Computed values

AuBi4 [Ccce]
functional: PBEsol
density of states N(E) averaged over approximately EF ± 0.2 eV: 0.390 states/eV per atom

Ni6GaAl [P4/mmm]
functional: PBE
density of states N(E) averaged over approximately EF ± 0.2 eV: 0.967 states/eV per atom
spin polarization ratio near the Fermi energy: -29.28 %
max. atomic spin moment ms: 0.201 μB

hexagonal ordered W0.5Mo0.5Co3 [P-6m2]
functional: PBE
density of states N(E) averaged over approximately EF ± 0.2 eV: 0.713 states/eV per atom
spin polarization ratio near the Fermi energy: -15.46 %
max. atomic spin moment ms: 0.384 μB

hexagonal ReMoTe4 [P-6m2]
functional: LDA
density of states N(E) averaged over approximately EF ± 0.2 eV: 0.609 states/eV per atom
max. atomic spin moment ms: 0.000 μB

WMoN2 [P-3m1]
functional: PBE
density of states N(E) averaged over approximately EF ± 0.2 eV: 0.448 states/eV per atom
average Fermi velocity: 7.227 10⁵ m/s

L21 SnFeRu2
functional: BLYP
remark: doubtful
density of states N(E) averaged over approximately EF ± 0.2 eV: 0.555 states/eV per atom
spin polarization ratio near the Fermi energy: 52.74 %

cubic HgNdMgK [F-43m]
functional: PBE
remark: doubtful: the cells may be in different spin or electronic states, so their differences needn't come from the stated change
density of states N(E) averaged over approximately EF ± 0.2 eV: 4.973 states/eV per atom
average Fermi velocity: 0.678 10⁵ m/s
spin polarization ratio near the Fermi energy: 80.49 %
max. atomic spin moment ms: 3.565 μB

NiSe [R3m]
functional: PBEsol
density of states N(E) averaged over approximately EF ± 0.2 eV: 0.522 states/eV per atom

trigonal CrWRuN3 [P3m1]
functional: r2SCAN
density of states N(E) averaged over approximately EF ± 0.2 eV: 0.552 states/eV per atom

C15 Ir2Y
functional: r2SCAN
density of states N(E) averaged over approximately EF ± 0.2 eV: 0.570 states/eV per atom
temperature of fusion (T_fus): 2581 K

α-Co [P6_3/mmc], biaxial ε∥ = +2%, (0001) plane
functional: PBE
density of states N(E) averaged over approximately EF ± 0.2 eV: 0.838 states/eV per atom
spin polarization ratio near the Fermi energy: -62.01 %
max. atomic spin moment ms: 1.678 μB
lab value: unstrained Co (P63/mmc): ordered moment 1.71 μB (powder, for Co)

ZrNbSi2 [Pmmm], at 5 GPa
functional: r2SCAN
density of states N(E) averaged over approximately EF ± 0.2 eV: 0.505 states/eV per atom

fcc Ir
functional: PBE
density of states N(E) averaged over approximately EF ± 0.2 eV: 0.891 states/eV per atom
average Fermi velocity: 8.077 10⁵ m/s
Hill shear modulus: 227.9 GPa
VRH Young's modulus: 563.4 GPa
elastic stiffness c11: 601.7 GPa
elastic stiffness c12: 232.2 GPa
lab value: shear modulus 220 GPa (fcc), Young's modulus 520 GPa (polycrystal, annealed), C11 580 GPa (single crystal, 300 K), C12 242 GPa (fcc, 298 K)

B2 AlRu
functional: PBE
density of states N(E) averaged over approximately EF ± 0.2 eV: 0.805 states/eV per atom

cubic Li3Au [Pm-3m]
functional: revPBE
density of states N(E) averaged over approximately EF ± 0.2 eV: 0.337 states/eV per atom
Hill shear modulus: 16.55 GPa
VRH Young's modulus: 43.05 GPa
elastic stiffness c11: 49.37 GPa
elastic stiffness c12: 29.24 GPa
elastic stiffness c44: 23.11 GPa

Hf2ZrS5Te [P3m1], +2.4% biaxial strain in the (0001) plane, other dimensions held
functional: LDA
remark: doubtful
density of states N(E) averaged over approximately EF ± 0.2 eV: 0.129 states/eV per atom

cubic FeCo3 [Pm-3m]
functional: PBEsol
density of states N(E) averaged over approximately EF ± 0.2 eV: 1.115 states/eV per atom
average Fermi velocity: 3.157 10⁵ m/s
spin polarization ratio near the Fermi energy: -53.64 %
Hill shear modulus: 97.42 GPa
VRH Young's modulus: 255.7 GPa
elastic stiffness c11: 296.3 GPa

hexagonal PtCr3 [P6_3/mmc]
functional: r2SCAN
density of states N(E) averaged over approximately EF ± 0.2 eV: 0.989 states/eV per atom
relative total energy (Pm-3n phase taken as zero): 3.750 meV atom⁻¹

tetragonal CuO [P4/nmm]
functional: rev-vdW-DF2
density of states N(E) averaged over approximately EF ± 0.2 eV: 0.491 states/eV per atom
average Fermi velocity: 4.793 10⁵ m/s

L21 MnCo2Si, under +6.75% shear between [110] and [001]
functional: PBE
density of states N(E) averaged over approximately EF ± 0.2 eV: 0.292 states/eV per atom
average Fermi velocity: 5.337 10⁵ m/s
spin polarization ratio near the Fermi energy: 98.86 %
max. atomic spin moment ms: 2.828 μB
lab value: unstrained MnCo2Si (L21, Fm-3m): ordered moment 3.6 μB (for Mn)

rhombohedral HgPbTe2 [R-3m]
functional: optB88-vdW
density of states N(E) averaged over approximately EF ± 0.2 eV: 0.370 states/eV per atom
average Fermi velocity: 6.234 10⁵ m/s
Hill shear modulus: 11.92 GPa
VRH Young's modulus: 32.56 GPa
elastic stiffness c11: 55.49 GPa
elastic stiffness c12: 33.78 GPa

TiAg [P4/nmm]
functional: rSCAN
density of states N(E) averaged over approximately EF ± 0.2 eV: 0.536 states/eV per atom
average Fermi velocity: 4.263 10⁵ m/s

orthorhombic GaIn2PAs2 [Immm], P = 2 GPa
functional: BLYP
density of states N(E) averaged over approximately EF ± 0.2 eV: 0.524 states/eV per atom

trigonal PtHfCl6 [P312], P = 3 GPa
functional: PBE+D3(BJ)
density of states N(E) averaged over approximately EF ± 0.2 eV: 0.823 states/eV per atom